Computed values

ordered Hf₃Al₀.₅Ga₀.₅N [Amm2], ε_[001] = +1.6%, uniaxial; PET-OMat-S (machine-learned potential); volume per atom: 16.8 Å³ per atom
Mg₃SiO [Imma]; MACE-MPA-0 (machine-learned potential) (remark: doubtful); volume per atom: 15.4 Å³ per atom
HfV5 [Cmmm]; MACE-MPA-0 (machine-learned potential); volume per atom: 14.9 Å³ per atom
FeRhPd2 [P4/mmm]; PET-OMat-S (machine-learned potential); volume per atom: 14.3 Å³ per atom
Na2Sb2SeS3 [Pm]; DFT-r2SCAN; volume per atom: 23.8 Å³ per atom
Y4SnPTe2 [Imma], C2/m order with 46% unlike pairs; DFT-PBEsol; volume per atom: 26.9 Å³ per atom
Sn8TeO7 [Cm]; rev-vdW-DF2; volume per atom: 23.2 Å³ per atom
V₆CSe₂ [C2/m]; DFT-r2SCAN; volume per atom: 13.1 Å³ per atom
Mg₂Zn₃S₂O₃ [P1]; DFT-PBEsol; volume per atom: 14.7 Å³ per atom
sodium niobium oxide [Pm3̄m], 2 GPa; SCAN0; volume per atom: 11.9 Å³ per atom; vs experiment: NaNbO3 (Pm-3m) at ambient pressure: volume 12.24 Å³/atom (diffraction)
ordered PuIn₀.₅Ga₀.₅ [P4/mmm]; DFT-r2SCAN (remark: doubtful: it relaxed to a cell whose proportions differ from the given one's by over 8%); volume per atom: 24.1 Å³ per atom
C5H11NO5 [Cc], at 4 GPa; rVV10; volume per atom: 7.2 Å³ per atom; vs experiment: C5H11NO5 (Cc) at ambient pressure: volume 8.36 Å³/atom (122 K, diffraction)
K₂CdCl₄ [C2/m]; DFT-r2SCAN; volume per atom: 27.1 Å³ per atom
Ag₁₀AlCd [C2/m], under biaxial strain of -0.75% in the (010) plane; DFT-PBEsol; volume per atom: 16.6 Å³ per atom
C₁₆H₂₂O₈ [P1̄]; r2SCAN+D3(BJ); volume per atom: 9.0 Å³ per atom; vs experiment: volume 9.77 Å³/atom (293 K, diffraction)
Zr₈Rh₂FeNi [P42₁2], under biaxial strain of -0.75% in the (001) plane; MACE-MPA-0 (machine-learned potential); volume per atom: 19.4 Å³ per atom